Calculated properties

crystal; symmetry; system; experimental value; theory; formation energy [eV per atom]
Ag7InO4; C2/m; -; -; GGA-PBEsol; -0.1
ordered Sc0.5Al0.5N; P-6m2; -; -; GGA-PBEsol; -1.5
beta-N4Si3; -; started as P63; formation enthalpy = -828 kJ/mol, or -1.226 eV/atom (powder, 298.15 K, fluorine combustion calorimetry); GGA-PBEsol; -1.2
GePtZr; F-43m; -; -; PET-MAD-S 1.6 (machine-learned potential); -1.1